Calculated properties

hybrid DFT (HSE06) run on AlB5N6 (space group P3m1), at 2.5 GPa finished: calculated Eg = 4.8 eV
rMS-RPBEl run on MoNbTa2P4 (space group Pmm2, No. 25) finished: calculated Eg = 0.0 eV
DD-RSH-CAM run on Si2ZrTiO8 (space group Cmm2) finished: calculated Eg = 5.1 eV
hybrid DFT (HSE06) run on VTa2C (space group P6_3/mmc, No. 194) finished: calculated Eg = 0.0 eV
DD-RSH-CAM run on BeLiP (space group P6_3/mmc, No. 194) finished: calculated Eg = 2.2 eV
mBEEF run on Sr2Ca4TeSe5 (space group C2), +1.12% shear strain between [100] and [010] finished: calculated Eg = 2.7 eV
rMGGAC run on In3P2As (space group P3m1, No. 156) finished: calculated Eg = 1.5 eV
LAK run on MgTi2Ir3 (space group P4/mmm) finished: calculated Eg = 0.0 eV
DFT (PBEsol) run on Sr2N2Cl (space group C2/c, No. 15), biaxial ε∥ = -3%, (001) plane finished: calculated Eg = 0.0 eV
HISS run on Mo2TiHfSi4 (space group Pm, No. 6) finished: calculated Eg = 0.0 eV
rSCAN run on half-Heusler yttrium platinum antimonide, -2.25% uniaxial strain parallel to [111] finished: calculated Eg = 0.4 eV [experiment: unstrained YPtSb (F-43m): band gap = 0.16 eV (high-temperature resistivity)]
HSE12s run on CuAg2Mg (space group I4/mmm, No. 139) finished: calculated Eg = 0.0 eV